DFT results

In the lab, CuInO2 (R-3m) shows a volume of 13.60 Å³/atom (diffraction). 2H delafossite CuInO2 was studied in GGA-PBE, where its average volume per atom equals 14 Å^3/atom.